DFT (r2SCAN) predicts that InMgBr3 (space group #62) has an a-axis length of 9.605 Å, a lattice parameter b of 3.949 Å and a c of 15.47 Å. When it is measured, a = 9.44, b = 3.954, c = 15.374 Å (diffraction, on the paper's own axes).
DFT (r2SCAN) predicts that InBa2Te4 (space group #11) has an a-axis length of 8.371 Å, a lattice parameter b of 6.836 Å, a c of 9.966 Å, a mass density of 5.492 g/cm3, an average nearest-neighbor distance of 3.003 Å and a β (conventional cell) of 107.4 °.